Within r²SCAN+U, Na$_3$Co$_2$O$_5$ (P-1) is found to have a calculated smallest valence-to-conduction band separation at the same k-point of 1.11 eV.

Within r²SCAN+rVV10, Cs2KYF6 (Fm-3m) is found to have an average volume per atom of 20.5 Å^3/atom. Experiment gives it a volume of 21.06 Å³/atom (diffraction).

Within r²SCAN+U, Na2WTcO6 (Fm-3m) is found to have a site magnetic moment (max.) of 1.36 μB, a net magnetization of 0.00 T, a modulus of the electron spin polarization P(E$_F$) of 0.0 % and an E(lowest non-FM order) − E(FM) of -215 meV per magnetic atom.

Within r²SCAN+U, Li$_2$NiCoO$_4$ (P2/m) is found to have a mass per unit volume of 4.97 g/cm³, an energy relative to competing phases of 10 meV atom⁻¹ and a D(E$_F$) of 0.03 per eV per atom.

Within r²SCAN, Fe$_3$CoRh$_2$Si$_2$ (P-4m2) is found to have a mass per unit volume of 8.37 g/cm³, a crystal binding energy relative to isolated atoms of 5.31 eV/atom and a D(E$_F$) of 0.18 per eV per atom.

BiFe$_2$F$_3$ (C2) was studied in r²SCAN+U, where its degree of spin polarisation of a current flowing in the best direction equals 0.0 %, its maximum altermagnetic spin splitting equals 0.00 eV, its mean altermagnetic band splitting equals 0.000 eV and its energy of the lowest non-altermagnetic order relative to the lowest altermagnetic order equals -10.3 meV per magnetic atom.

Within r²SCAN+rVV10, BaC$_2$ (C2/c) is found to have an incompressibility of 43 GPa.

Within GGA-PBE, stannite Cu2CdSnSe4 (I-42m) is found to have a mass per unit volume of 5.51 g/cm³, an energy relative to competing phases of 8 meV atom⁻¹, a crystal binding energy relative to isolated atoms of 3.05 eV/atom and a D(E$_F$) of 0.01 per eV per atom. In the lab, it shows a density of 5.76 g/cm³ (tetragonal).